Simulation summary

- InSb in P6₃/mmc: LDA volume 27 Å3/atom [expt.: InSb (F-43m): volume 33.85 Å³/atom (diffraction)]